PBE gives indium orthoniobate (Cmc2$_{1}$, orthorhombic) (remark: doubtful) a directional harmonic mean hole mass ⟨1/m$_{h}$*⟩⁻¹ of 1.859 mₑ.
PBE+D3(BJ) gives Al1 B5 P6 (P$\bar{6}$2m, hexagonal) (remark: doubtful) a D(E) averaged from about 0.4 eV below to about 0.4 eV above E$_{F}$ of 0.062 states/eV per atom.
PBEsol gives Ba1 C1 Co2 O1 (Fmmm, orthorhombic) (remark: doubtful: it includes the strain energy of another functional's geometry) an enthalpy of formation of -0.44 eV per atom.
WC gives delafossite CuInO2 (R-3m) an atomic volume of 13.8 Å³ per atom. When CuInO2 (R-3m) is measured, the volume is 13.60 Å³/atom (diffraction).
PBE predicts that Pb3Si (P3m1) (remark: without LO-TO splitting) has a highest optical phonon frequency at Γ of 245 1/cm.
SevenNet-0 (machine-learned potential) gives CuGaO2 (R3m) an enthalpy of formation of -1.09 eV per atom.
PBE gives Cu2 Ga1 In1 O4 (P$\bar{3}$m1, trigonal) an atomic volume of 12.7 Å³ per atom.
HSE06@PBE gives Ga2AlN3 (P3m1) (-1% uniaxial strain along [11-20]) a computed lowest direct bandgap of 3.666 eV. As measured, Ga2AlN3 (alloy, P63mc) has a band gap of 4.09 eV (film, photoluminescence peak).
PBEsol gives palladium monosulfide (P4$_{2}$/m, tetragonal) (in the PdSe lattice) an avg. NN distance r$_{NN}$ of 2.393 angstrom and a mean distance d$_{avg}$ of the 4 nearest atoms from the S site of 2.433 angstrom.
PBE predicts that indium gallium zinc oxide (R3m, rhombohedral) has a directional harmonic mean hole mass ⟨1/m$_{h}$*⟩⁻¹ of 1.109 mₑ.
HSE06@PBE predicts that Bi1 Cl6 Li1 Tl2 (P4/mmm, tetragonal) (in the Cs$_{2}$LiBiCl$_{6}$ lattice) has a computed lowest direct bandgap of 2.296 eV.
PBE gives ordered Ge$_{0.375}$Si$_{0.625}$ (Amm2, orthorhombic) (remark: doubtful: it includes the strain energy of another functional's geometry) an enthalpy of formation of 0.03 eV per atom.
r2SCAN predicts that Bi1 Co1 Cu1 Sn1 (P3m1, trigonal) has an atomic volume of 18.7 Å³ per atom.
SevenNet-0+D3(BJ) (machine-learned potential) predicts that ZrTi3O8 (Cm) (-3% biaxial strain in the (010) plane) has an atomic volume of 11.9 Å³ per atom.
PBEsol predicts that C3 Ge3 Si2 (Pm, monoclinic) ((100) biaxial strain, ε = +0.8%) has a lattice parameter a of 4.797 angstrom, a unit cell dimension b of 3.376 angstrom, a c lattice constant of 6.847 angstrom, a crystallographic density D$_{x}$ of 4.643 g/cm³, an avg. NN distance r$_{NN}$ of 1.860 angstrom and a shortest C nearest-neighbour distance of 1.550 angstrom.
PBE+D3(BJ) gives Sn3ReS8 (P-6m2, no. 187) (on the lattice of Mo3ReS8) a net magnetic moment μ of 0.04 μB/atom.
PET-OMAD-S (machine-learned potential) gives ordered Hf$_{0.5}$Ti$_{0.5}$S$_{2}$ (Cmmm, orthorhombic) a lowest ω$_{opt}$(Γ) (< 0 if imaginary) of 39.87 1/cm.
SevenNet-l3i5 (machine-learned potential) predicts that TaWC2 (R-3m) has an atomic volume of 10.9 Å³ per atom.
PBE predicts that Cl1 Cu1 Mg1 N1 (I$\bar{4}$m2, tetragonal) has an atomic volume of 13.9 Å³ per atom.
PBEsol predicts that a sheet of HfSnS4 has an EA of 6.33 eV.
PBEsol gives Ce2 Cu1 S4 (I4/mmm, tetragonal) an enthalpy of formation of -1.42 eV per atom.
PBE predicts that Mn4 Ni3 Pd1 (Im$\bar{3}$m, cubic) (12 GPa) has a D(E) averaged from about 0.4 eV below to about 0.4 eV above E$_{F}$ of 0.711 states/eV per atom and a largest local spin magnetic moment μ$_{spin}$ of 3.636 Bohr magnetons.
PBE gives titanium orthosilicate (Cmmm, orthorhombic) (-1.5% [100] uniaxial strain) (remark: doubtful) a low-frequency dielectric constant of 77.2. When Ti0.5Si0.5O2 (alloy) is measured, the static permittivity is 23 (sol-gel film calcined at 600 C, 0.5 kHz to 13 MHz, approximate).
r2SCAN gives A15 V3Ge (Pm-3n) (on the lattice of V3Si) a net magnetic moment μ of 0.13 μB/atom.
GFN1-xTB (tight binding) predicts that ordered W$_{0.5}$Mo$_{0.5}$S$_{2}$ (P$\bar{6}$m2, hexagonal) ((0001) biaxial strain, ε = -2%) (remark: doubtful: it relaxed to a cell whose proportions differ from the given one's by over 8%) has an energy difference ΔE with respect to the unstrained lattice of 9.622 meV/atom and a ⟨σ$_{∥}$⟩ (tension positive) of -4.604 GPa.
PBEsol gives Al1 In3 P2 Sb2 (R3m, rhombohedral) (remark: without LO-TO splitting) a highest optical phonon frequency at Γ of 326 1/cm.
PBE predicts that titanium(IV) oxide (P3$_{2}$21, trigonal) ((0001) biaxial strain, ε = +1.6%) has a lattice strain Δd/d$_{0}$ of the (0001) planes of -2.119 %.
PBEsol predicts that ordered In$_{0.75}$Al$_{0.25}$P (Cm, monoclinic) has a mean distance d$_{avg}$ of the 4 nearest atoms from the P site of 2.501 angstrom.
PBEsol predicts that rutile hafnium(IV) oxide (+1% [110] uniaxial strain) has a computed lowest direct bandgap of 3.847 eV. In experiments on unstrained HfO2 (phase not stated), the smallest direct gap is 5.9 eV.
PET-OMat-S (machine-learned potential) predicts that Al1 S1 Se1 Tl1 (R3m, rhombohedral) ((0001) biaxial strain, ε = +1.5%) has a lowest ω$_{opt}$(Γ) (< 0 if imaginary) of 39.79 1/cm.
PBE gives zinc-blende indium mononitride a lattice parameter a of 5.052 angstrom, a crystallographic density D$_{x}$ of 6.637 g/cm³, an avg. NN distance r$_{NN}$ of 2.187 angstrom and a shortest distance between indium and a neighbouring atom of 2.187 angstrom. In experiments on it, a = 4.98 Å (3C, 298 K) and the density is 6.97 g/cm³ (cubic, X-ray).
PBEsol gives ordered ZnSe$_{0.5}$Te$_{0.5}$ (R3m, rhombohedral) a CBM effective mass of 0.08 mₑ.